Computed values

PBE predicts that SnMo₃Te₈ (Pmm2, No. 25) has an electronic DOS in a window of about ±0.4 eV centered on the Fermi energy of 0.444 states/eV per atom.

EAM (force field) predicts that fcc Ni has a GH of 90.42 GPa, a VRH Young's modulus of 233.7 GPa, a c11 of 253.7 GPa, a c12 of 154.3 GPa, a c44 of 134.9 GPa and a Poisson's ratio (Hill) of 0.292. When it is measured, the shear modulus is 76 GPa (fcc), the Young's modulus is 214 GPa (293 K), the C11 is 261 GPa, the C12 is 147.3 GPa (cubic, single crystal, 298 K), the C44 is 124.7 GPa (cubic, single crystal, 298 K) and the Poisson's ratio is 0.306 (hard temper).

LAK gives RbMg₄YAs₄ (P2/m, No. 10) (remark: doubtful: it includes the strain energy of another functional's geometry) an E_form of -0.8 eV per atom.

LDA gives CaAu₂Si₂ (I4/mmm, No. 139) (at 6 GPa) a volume per atom of 17 Å3/atom. Experimentally, CaAu2Si2 (I4/mmm) at ambient pressure has a volume of 18.70 Å³/atom (diffraction).

LDA (VWN) predicts that CoPtPdAg (Pmmm, No. 47) has an electronic DOS in a window of about ±0.2 eV centered on the Fermi energy of 1.550 states/eV per atom, an average electron speed at the Fermi level of 2.354 10⁵ m/s, a spin polarization ratio near the Fermi energy of -73.73 % and a maximum atom-resolved spin moment of 2.018 Bohr magnetons.

mBJ gives KBe₂BO₃F₂ (R32, No. 155) (under uniaxial strain of +0.8% in the [112̄0] direction) a harmonic average of the effective mass of holes over crystal directions of 4.051 m0.

PBE predicts that TiN (P6₃/mmc, No. 194) has an electronic DOS in a window of about ±0.2 eV centered on the Fermi energy of 0.372 states/eV per atom, a GH of 144.7 GPa, a VRH Young's modulus of 369.5 GPa, a c11 of 542.7 GPa, a c12 of 159.9 GPa and a c13 of 113.0 GPa. As measured, TiN (Fm-3m) has a shear modulus of 176.2 GPa and a Young's modulus of 350 GPa.

PBE predicts that DyAlO3 (R-3c) has a unit cell dimension a of 5.313 Å, a lattice parameter c of 12.78 Å, a D_calc of 7.573 g/cm3 and a mean nearest-neighbour distance of 1.979 Å. When DyAlO3 (perovskite, Pnma) is measured, the density is 7.702 g/cm³ (from unit-cell volume).

PBE predicts that cubic perovskite KNiF₃ ((001) in-plane biaxial strain of +1.5%) (remark: not the ground state) has a net spin moment of 0.4 μB per atom.

PBE gives Al₂InN₃ (I4/mmm, No. 139) a volume per atom of 10 Å3/atom.

PBEsol gives InSb (P4/mmm, No. 123) a unit cell dimension a of 3.060 Å, a lattice parameter c of 5.997 Å, a D_calc of 6.997 g/cm3, a mean nearest-neighbour distance of 2.998 Å, a minimum first-shell coordination distance d_min of In of 2.998 Å and a maximum first-shell In–neighbour separation r_max of 3.060 Å. Experiment gives InSb (zinc blende, F-43m) a density of 5.789 g/cm³.

rev-vdW-DF2 predicts that BPS4 (I222) (+1.2% biaxial strain in the (001) plane) has a strain-induced change in total energy of 1.501 meV per atom and an average in-plane stress (tensile positive) of 0.999 GPa.